Calculated properties

With r²SCAN+U, we obtain for Fe2Mo4O15 [P-6] an energy of formation of -1.80 eV/atom.

Calculations on BiMnO3 [C2/c] with r²SCAN+U+rVV10 yield a density of 8.44 g/cm³. In experiments on BiMnO3 (perovskite), the density is 8.43 g/cm³ (from unit-cell volume).

Calculations on Li2MgGeO4 [Pmn2_1] with r²SCANh yield a calculated band gap of 5.70 eV. Experimentally, it has a band gap of 5.47 eV (orthorhombic Pmn2_1, powder, 300 K, diffuse reflectance spectroscopy).

With PBEsol, we obtain for Ta3As2O10F [C2] a calculated band gap of 2.76 eV.